HSE06@PBE run on ordered GeS₀.₂₅Se₀.₇₅ (space group Pm), neutral Ge on the S site (Ge_S), 32-atom cell finished: computed gap between filled and empty levels = 0.656 eV
PBEsol run on ordered Si₀.₅Ge₀.₂₅Sn₀.₂₅(112̄0) (space group R3m), 4.1 Å film, hydrogen-capped finished: computed band gap = 1.95 eV
PBEsol run on NaAgP₄Bi₂Se₁₂ (space group P1) (remark: doubtful: it includes the strain energy of another functional's geometry) finished: energy of mixing from NaP2BiSe6 and AgP2BiSe6 in the P21 structure = 1.890 meV/atom
HSE06@PBE run on GaAlSe₃(010) (space group Cm), 7.6 Å film finished: electron affinity = 4.07 eV
r2SCAN run on MnFeB8 (space group P2/m), (110) surface, 5.0 Å film finished: work function = 5.09 eV
PBE run on molybdenum tetraboride(110) (space group Immm), 5.1 Å film finished: surface energy = 1.99 J/m²
r2SCAN run on indium(III) sulfide(112̄0) (space group R3̄), 12.9 Å film finished: electron affinity = 5.32 eV
PW91 run on Ta₂WC₃ (space group P2₁/m), neutral W-site vacancy (V_W), 24-atom cell, from the pure elements (remark: doubtful: it includes the strain energy of another functional's geometry) finished: defect formation energy = 0.91 eV
LDA run on ordered In₀.₅Sc₀.₅N (space group Cm), N-site Ge (Ge_N) (site 2 of 6), 1 in 18 (remark: doubtful: it includes the strain energy of another functional's geometry) finished: substitution energy = 4.10 eV
PBEsol run on Zr₈CN₇ (space group P1̄), N-site O (O_N) (site 2 of 4), 1 in 14 finished: density of states within about 0.4 eV of the Fermi level = 0.304 states/eV per atom
LDA run on ordered Hf₀.₇₅Zr₀.₂₅N (space group Cm) finished: density of states within about 0.4 eV of the Fermi level = 0.249 states/eV per atom
optB86b-vdW run on MnP-type palladium monogermanide(010) (space group Pnma), 5.3 Å film (remark: doubtful: it includes the strain energy of another functional's geometry) finished: surface energy = 1.35 J/m²
PBEsol run on HfNBr, neutral N vacancy in a sheet, 24-atom cell finished: height between the outermost atoms = 5.829 Å, mean outward shift of the defect site's first shell of neighbours = 0.045 Å, largest shift of a host atom = 0.102 Å
LDA run on MnGaSn(100) (space group P4/nmm), 8.1 Å film finished: mean distance to the nearest neighbour = 2.508 Å, distance between the film's outermost nuclei = 6.563 Å, shortest distance between two atoms = 2.413 Å
PBE+D3 run on Janus SnSSe (space group P3m1), sheet, 1 layer (remark: doubtful) finished: ionization potential = 6.33 eV
r2SCAN+rVV10 run on wurtzite boron nitride, N-site C (C_N), 1 in 36 finished: substitution energy = 4.70 eV
PBEsol run on Mg₂Zn₂SiGeS₈ (space group C2/m) finished: transverse speed of sound in a polycrystal = 2.743 km/s, elastic Debye temperature = 344.6 K
PBEsol run on ordered AlP₀.₆Sb₀.₄ (space group Cm) finished: energy of formation = -0.34 eV per atom
LDA run on ScInZr₂N₄ (space group R3m), neutral In on the Zr site (In_Zr) (site 1 of 2), 32-atom cell finished: density of states within about 0.4 eV of the Fermi level = 0.179 states/eV per atom
PBE run on wurtzite indium nitride(101̄0), 9.3 Å film finished: ionization potential = 5.14 eV
r2SCAN run on CsCNS (space group Pnma) finished: lattice constant a = 8.040 Å, lattice constant b = 6.301 Å, lattice constant c = 8.412 Å, density = 2.977 g/cm³, mean distance to the nearest neighbour = 1.793 Å, shortest distance between two atoms = 1.185 Å [experiment: a = 7.978, b = 6.332, c = 8.332 Å (diffraction, on the paper's own axes), density 2.98 g/cm³ (orthorhombic)]
r2SCAN run on GeSi11 (space group Cm), neutral Si vacancy (site 1 of 11), 36-atom cell, Ge-rich (remark: doubtful) finished: defect formation energy = 3.65 eV
PET-OMat-S (machine-learned potential) run on HfTiN (space group Cmmm), neutral N-site vacancy (V_N) (next to 2 Hf and 4 Ti), 24-atom cell, from the pure elements finished: defect formation energy = 4.19 eV
PBE run on ZrTaC₂ (space group P4/mmm) finished: density of states within about 0.2 eV of the Fermi level = 0.279 states/eV per atom, mean Fermi velocity = 7.661 10⁵ m/s
LDA run on Nb₂W₃Mo₂ (space group Fmm2), Mo-site Ta (Ta_Mo) (site 1 of 2), 12.5% Ta finished: density of states within about 0.4 eV of the Fermi level = 0.590 states/eV per atom
SevenNet-0+D3(BJ) (machine-learned potential) run on CdPSe3 (space group R-3), sheet, 2 layers finished: cleavage energy = 0.33 J/m²
r2SCAN run on MnFeB₂, (100) thin film, about 7 Å thick (on the ordered crystal's own axes), with Ru for the outermost Fe finished: work function = 4.76 eV
LDA run on AuCuSn₂ (space group P312) (remark: doubtful: it includes the strain energy of another functional's geometry) finished: energy of formation = -0.13 eV per atom
HSE06@PBE run on zinc-blende SiGe (space group F-43m), (110) surface, 7.9 Å film, hydrogen-capped finished: computed smallest direct gap = 1.866 eV
PBE run on Ta₃Mo₃Al₂C₄ (space group P3m1) finished: density of states within about 0.4 eV of the Fermi level = 0.429 states/eV per atom
PET-OMat-S+D3(BJ) (machine-learned potential) run on CsSrI2Cl (space group Pm) finished: energy of formation = -2.14 eV per atom
PET-OMat-S (machine-learned potential) run on NiAl₇(112̄0) (space group P6̄m2), 4.2 Å film finished: surface energy = 1.08 J/m²